Calculated properties

[PBEsol] CuAu-ordered AlGaAs2 (P-4m2), under uniaxial strain of +1.6% in the [001] direction: mean atomic volume = 23 Å^3/atom
[PBEsol] wurtzite ZnS (P63mc), -1% uniaxial strain along [0001]: mean atomic volume = 19 Å^3/atom [measured: unstrained ZnS (P63mc): volume = 19.81 Å³/atom (diffraction)]